{"compound": "SiO₂", "space_group": "P6₂22", "lab value": "volume = 13.23 Å³/atom (diffraction)", "method": "DFT (PBEsol)", "average volume per atom [Å³/atom]": 13.8}
{"compound": "hexagonal close-packed Sr", "lab value": "Sr (Fm-3m): volume = 56.32 Å³/atom (diffraction)", "method": "r2SCAN meta-GGA", "average volume per atom [Å³/atom]": 57.0}
{"compound": "TiO2", "space_group": "P6222", "lab value": "TiO2 (P42/mnm): volume = 10.38 Å³/atom (diffraction)", "method": "SevenNet-0 (machine-learned potential)", "average volume per atom [Å³/atom]": 20.1}
{"compound": "SnGeO4", "space_group": "Cmmm", "method": "DFT (PBEsol)", "average volume per atom [Å³/atom]": 11.2}